Computed values

Formula & Space group & Method & Volume [Å³/atom] & measured \\
\hline
Cu4Nb3WO12 & Cm & DFT (r2SCAN) & 14.4 & - \\
AgSbS2 & No. 14 & DFT (r2SCAN) & 23.4 & AgSbS2 (C2/c): volume 23.17 Å³/atom (diffraction) \\